Simulation summary

formula & symmetry & case & theory & remark & result & expt. \\
\hline
Cd3HgSe4 & Pm & neutral Cd interstitial, under -1.2% of biaxial strain in the (100) plane ({0001} on the underlying hexagonal axes), 32-atom cell & optB88-vdW & doubtful: a label or description may not fit the structure that was computed & calculated largest energy gap near the Fermi level 0.420 eV; calculated energy gap between occupied and unoccupied states 0.420 eV & - \\
PbSnSSe & Cm & - & r2SCAN+rVV10 & - & calculated largest energy gap near the Fermi level 0.397 eV; calculated energy gap between occupied and unoccupied states 0.397 eV & - \\
Bi3InSb2Te9 & - & neutral tellurium-site vacancy (site 2 of 9) in a sheet, periodic cell with 30 atoms & MS1 & - & calculated largest energy gap near the Fermi level 0.551 eV; calculated energy gap between occupied and unoccupied states 0.087 eV & - \\
plumboselite (Pb3SeO5) & Cmc21 & - & MS-PBEl & - & calculated largest energy gap near the Fermi level 2.744 eV; calculated energy gap between occupied and unoccupied states 2.744 eV & - \\
MgZn3Se4 & P-43m & neutral selenium-site vacancy, periodic cell with 32 atoms & evGW@r2SCAN & - & calculated largest energy gap near the Fermi level 3.422 eV; calculated energy gap between occupied and unoccupied states 3.422 eV & - \\
KTlCl2 & R-3m & neutral interstitial chlorine, periodic cell with 28 atoms & hybrid DFT (HSE06) & - & calculated largest energy gap near the Fermi level 4.254 eV; calculated energy gap between occupied and unoccupied states 0.000 eV; total spin magnetic moment of the cell 1 μ_B; maximum spin magnetic moment on a single atom 0.162 μ_B & - \\
eta-uranic oxide & - & - & DFT (r2SCAN) & - & calculated largest energy gap near the Fermi level 2.289 eV; calculated energy gap between occupied and unoccupied states 2.289 eV & UO3 (Pm-3m): band gap 2.17 eV (experimental value quoted from Idriss) \\
SrMgC2O6 & R-3 & substitutional silicon on the carbon site, site fraction 1/8 & evGW0@PBEsol & - & calculated largest energy gap near the Fermi level 7.701 eV; calculated energy gap between occupied and unoccupied states 7.701 eV & - \\
CuFeCl3Br & P1 & - & TPSSh & - & calculated largest energy gap near the Fermi level 1.429 eV; calculated energy gap between occupied and unoccupied states 1.429 eV; maximum spin magnetic moment on a single atom 3.807 μ_B & - \\
thortveitite-type lutetium disilicate & - & substitutional selenium on the silicon site, site fraction 1/6 & DD-r2SCANH & - & calculated largest energy gap near the Fermi level 7.021 eV; calculated energy gap between occupied and unoccupied states 7.021 eV & undoped Lu2Si2O7 (C2/m): optical gap 7.15 eV (10 K, exciton peak in synchrotron VUV luminescence excitation) \\
NaBa3TaO6 & R-3c & - & HSEsol & - & calculated largest energy gap near the Fermi level 4.920 eV; calculated energy gap between occupied and unoccupied states 4.920 eV & - \\
In2AlN3 & P63mc & neutral N vacancy (next to 3 Al and 1 In), 48-atom cell & DFT (PBEsol) & - & calculated largest energy gap near the Fermi level 0.687 eV; calculated energy gap between occupied and unoccupied states 0.000 eV & - \\